{"compound": "CoCuIn3", "space_group": "P3m1", "system": "+1% biaxial strain in the (11-20) plane", "method": "SevenNet-0 (machine-learned potential)", "atomic volume [Å3/atom]": 18.8}
{"compound": "ZnCdSSe", "space_group": "P3m1", "method": "r2SCAN", "atomic volume [Å3/atom]": 24.0}
{"compound": "Rh5Zn", "space_group": "P4/mmm", "system": "+2.4% biaxial strain in the (001) plane", "method": "r2SCAN", "atomic volume [Å3/atom]": 13.9}
{"compound": "Cd2MnI5Cl", "space_group": "Cm", "system": "+1.5% uniaxial strain along [100]", "method": "r²SCAN+rVV10", "atomic volume [Å3/atom]": 33.9}
{"compound": "Nb-Ga compound NbGa", "space_group": "Cmmm", "method": "LDA", "atomic volume [Å3/atom]": 15.7}
{"compound": "2H-VTe2", "space_group": "P6_3/mmc", "method": "rVV10", "atomic volume [Å3/atom]": 26.6, "observed": "VTe2 (C2/m): volume = 24.47 Å³/atom (diffraction)"}
{"compound": "c-BAs", "system": "-3% strain applied along the [001] axis", "method": "r²SCAN+D3(BJ)-ATM", "atomic volume [Å3/atom]": 13.3, "observed": "unstrained BAs (F-43m): volume = 13.63 Å³/atom (diffraction)"}
{"compound": "V-Mo compound V4Mo3", "space_group": "R-3m", "method": "r2SCAN", "atomic volume [Å3/atom]": 14.2}
{"compound": "Sr2PtO4 (strontium platinum oxide)", "space_group": "Cmmm", "method": "PBEsol", "atomic volume [Å3/atom]": 16.6}
{"compound": "W4TaN5 (tungsten tantalum nitride)", "space_group": "P-6m2", "method": "vdW-DF-C09", "atomic volume [Å3/atom]": 10.3}
{"compound": "cubic InN", "system": "+1.2% strain applied along the [111] axis", "method": "LDA", "atomic volume [Å3/atom]": 15.2, "observed": "unstrained InN (P63mc): volume = 15.39 Å³/atom (diffraction)"}
{"compound": "MgAg2GeSe4", "space_group": "I-4", "method": "LDA", "atomic volume [Å3/atom]": 24.5}
{"compound": "NaScSeTe", "space_group": "R3m", "method": "WC", "atomic volume [Å3/atom]": 25.2}
{"compound": "Sr2TeH2", "space_group": "I4/mmm", "method": "r2SCAN", "atomic volume [Å3/atom]": 22.7}
{"compound": "YTeH", "space_group": "C2/m", "method": "r²SCAN+rVV10", "atomic volume [Å3/atom]": 32.1}
{"compound": "Ag3SO4F", "space_group": "P-43m", "system": "pressure: 4 GPa", "method": "PET-MAD-S 1.6 (machine-learned potential)", "atomic volume [Å3/atom]": 13.2}